First-principles data

With DFT-PBEsol, we obtain for Al3 As1 P5 Sb3 [P3m1] an atomic volume of 25 Å3/atom.

In experiments on unstrained AlTaO4 (C2/m), the volume is 11.73 Å³/atom (diffraction). With DFT-PBEsol, we obtain for AlTaO4 [Cmc21] (+1.5% biaxial strain in the (001) plane) an atomic volume of 12 Å3/atom.

With DFT-r2SCAN, we obtain for SnSiC2 [P3m1] (+2.4% biaxial strain in the (0001) plane) a direction-averaged hole mass mh (harmonic mean) of 0.427 m₀.

With DFT-PBEsol, we obtain for Ga1 N4 Sc1 Y2 [R3̄m] (-1.5% [11̄00] uniaxial strain) an atomic volume of 12 Å3/atom.

Calculations on Nb1 O8 Ta1 Y2 [P2] (-1.5% [010] uniaxial strain) with DFT-PBE yield an a of 5.159 Å, a lattice constant b of 5.426 Å, a lattice parameter c of 5.358 Å, a mass density of 6.459 g/cm^3, an average nearest-neighbor distance of 1.986 Å and a min. Nb–1NN distance of 1.861 Å.

Calculations on Re2 S2 Se1 Te1 [P3m1] with DFT-PBE yield an average DOS within approximately ±0.2 eV of the Fermi level of 0.837 states/eV per atom, a largest atomic spin magnetic moment of 0.000 Bohr magnetons and a spin polarization near the Fermi level of 15.04 %.

Calculations on a 2D form of germanium(II) selenide (uniaxial strain of +0.75% parallel to the shortest primitive vector) with DFT-PBE yield a calculated bandgap of 1.1 eV.

Experiment gives LaCl3 (P63/m) an optical gap of 6.53 eV (10 K, luminescence excitation spectrum). With GW (G0W0@PBE), we obtain for hexagonal lanthanum trichloride a calculated bandgap of 7.3 eV.